{"compound": "lead(II) titanate", "space_group": "No. 160", "method": "r2SCANh", "calculated Eg^dir [eV]": 3.47, "calculated energy gap including spin-orbit interaction [eV]": 3.31, "volumetric mass density [g/cm^3]": 8.08, "energy relative to the most stable decomposition products [meV per atom]": 13, "experiment": "PbTiO3 (P4mm): density = 7.96 g/cm³"}
{"compound": "bismuth sesquioxide", "space_group": "No. 186", "method": "r2SCANh", "calculated Eg^dir [eV]": 2.81, "calculated energy gap including spin-orbit interaction [eV]": 2.41, "volumetric mass density [g/cm^3]": 10.24, "energy relative to the most stable decomposition products [meV per atom]": 61, "experiment": "Bi2O3 (α (bismite), P21/c): density = 9.371 g/cm³ (298 K, X-ray density); Bi2O3 (α, monoclinic, P21/c): band gap = 2.85 eV; Bi2O3 (β, tetragonal, P-421c): band gap = 2.58 eV"}
{"compound": "PbSbS2F", "space_group": "No. 12", "method": "HSE06+D3", "calculated Eg^dir [eV]": 1.83, "volumetric mass density [g/cm^3]": 6.22}
{"compound": "MoSe2", "space_group": "P-6m2", "method": "HSE06", "calculated Eg^dir [eV]": 1.90, "calculated energy gap including spin-orbit interaction [eV]": 1.70, "experiment": "MoSe2 (P-6m2): optical gap = 1.54 eV (film, 1 layer, room-temperature photoluminescence); MoSe2 (P63/mmc): smallest direct gap = 1.54 eV (spectroscopic ellipsometry)"}
{"compound": "cadmium zinc iodide Cd2ZnI6", "space_group": "No. 68", "method": "r2SCAN", "calculated Eg^dir [eV]": 2.74}
{"compound": "Mg2Si5O12", "space_group": "No. 23", "method": "HSE06", "calculated Eg^dir [eV]": 7.14}
{"compound": "yttrium magnesium nitride Y3Mg3N5", "space_group": "No. 194", "method": "HSE06", "calculated Eg^dir [eV]": 2.34, "calculated energy gap including spin-orbit interaction [eV]": 1.91, "volumetric mass density [g/cm^3]": 4.55, "energy relative to the most stable decomposition products [meV per atom]": 31}
{"compound": "strontium cyanate", "space_group": "No. 161", "method": "r2SCANh", "calculated Eg^dir [eV]": 5.30, "calculated energy gap including spin-orbit interaction [eV]": 5.28, "volumetric mass density [g/cm^3]": 3.34, "energy relative to the most stable decomposition products [meV per atom]": -6}
{"compound": "Fe2O3", "space_group": "Imm2", "method": "r2SCAN+U", "calculated Eg^dir [eV]": 3.06, "experiment": "Fe2O3 (corundum, R-3c): smallest direct gap = 2.58 eV (photoelectrochemical spectral response)"}
{"compound": "beryllium zinc phosphide BeZnP4", "space_group": "No. 76", "method": "r2SCANh", "calculated Eg^dir [eV]": 2.14, "volumetric mass density [g/cm^3]": 3.05, "energy relative to the most stable decomposition products [meV per atom]": 30}
{"compound": "Zn3Sb2Se6", "space_group": "No. 217", "method": "HSE06", "calculated Eg^dir [eV]": 2.84}
{"compound": "CuCdGe3As5", "space_group": "No. 1", "method": "HSE06", "calculated Eg^dir [eV]": 0.30}